DFT-PBEsol predicts that Mg₃BN₃ (magnesium boron nitride) (P4/mmm) (ε_biax = -2% in the (001) plane) has a mean atomic volume of 10.3 Å³ per atom. Experiment gives unstrained Mg3BN3 (P63/mmc) a volume of 12.46 Å³/atom (diffraction).

DFT-PBEsol predicts that Ag3NbSe4 (P-43m) has a mean atomic volume of 28.2 Å³ per atom.

rVV10 predicts that Sn₃S₂Se₂Te₂ (P3m1) has a mean atomic volume of 27.8 Å³ per atom.

DFT-PBEsol gives BaTa₂O₆ (barium metatantalate) (P3̄1m) (ε_biax = +1.6% in the (0001) plane) a mean atomic volume of 15.7 Å³ per atom.

DFT-PBEsol gives ordered Ga₀.₅Al₀.₅N (Pmc2₁) (ε_biax = -1% in the (001) plane) a mean atomic volume of 10.8 Å³ per atom.

DFT (LDA) predicts that RbKF2 (R-3m) has a mean atomic volume of 18.7 Å³ per atom.

r²SCAN+SOC gives ZrVAl₂ (P4/mmm) a mean atomic volume of 16.6 Å³ per atom.

r²SCAN+rVV10 gives MnRu₂Sb (Fm3̄m) a mean atomic volume of 14.8 Å³ per atom.

HSEsol gives Pt5Sn (P-1) a mean atomic volume of 15.5 Å³ per atom.

PET-MAD-S 1.6 (machine-learned potential) gives Mg₅ZnS₂Te₄ (P3m1) (ε_biax = +1.2% in the (0001) plane) a mean atomic volume of 29.3 Å³ per atom.

DFT-PBEsol gives LuScN₂ (R3m) a mean atomic volume of 12.1 Å³ per atom.

DFT (r2SCAN) predicts that Sc₂AsSe (P4/mmm) has a mean atomic volume of 20.5 Å³ per atom.

DFT (r2SCAN) predicts that AgInSTe (Cc) has a mean atomic volume of 29.0 Å³ per atom.

optB88-vdW predicts that CrB-type zirconium monosilicide has a mean atomic volume of 17.8 Å³ per atom. In experiments on ZrSi (Cmcm), the volume is 17.49 Å³/atom (diffraction).

rSCAN predicts that PdGa₂ (I4/mcm) has a mean atomic volume of 16.4 Å³ per atom.

PET-OMAD-S (machine-learned potential) gives HfNbCu₂Si₄ (P4mm) a mean atomic volume of 14.3 Å³ per atom.